Computed values

| crystal | symmetry | case | method | remark | highest optical phonon frequency at Γ [1/cm] | lab value |
|---|---|---|---|---|---|---|
| SnZnSeTe | P4/mmm | - | LDA | without LO-TO splitting | 130 | - |
| ordered AlTe<sub>0.5</sub>Se<sub>0.5</sub> | R3m | - | MACE-MPA-0+D3(BJ) (machine-learned potential) | without LO-TO splitting | 403 | - |
| yttrium(II) hydride (YH<sub>2</sub>) | Fm-3m | lattice parameters set to LaH<sub>2</sub> values | PBEsol | without LO-TO splitting | 851 | - |
| aluminium nitride (AlN) | - | - | PBEsol | without LO-TO splitting | 715 | AlN (F-43m): highest zone-centre phonon 646 cm⁻¹ (film, infrared spectroscopic ellipsometry) |
| ZrSiC<sub>2</sub> | P3m1 | - | PBE | without LO-TO splitting | 828 | - |
| In<sub>2</sub>AlSbAs<sub>2</sub> | I-4m2 | - | LDA | without LO-TO splitting | 332 | - |
| NaYAsBr | P4/mmm | -3% biaxial strain in the (001) plane | PBEsol | without LO-TO splitting | 226 | - |
| ZnTeCl | P2<sub>1</sub>/m | - | LDA | without LO-TO splitting | 320 | - |
| Co3TlN | Pm-3m | - | PET-OMat-S (machine-learned potential) | without LO-TO splitting | 496 | - |
| strontium aluminum niobate (Sr<sub>2</sub>AlNbO<sub>6</sub>) | P4/mmm | - | MACE-MPA-0 (machine-learned potential) | without LO-TO splitting | 695 | - |
| WSbO4 | I41/a | - | PET-OMat-S (machine-learned potential) | without LO-TO splitting | 639 | - |
| Ge<sub>2</sub>ZrTiO<sub>6</sub> | P4mm | - | MACE-MPA-0 (machine-learned potential) | without LO-TO splitting | 829 | - |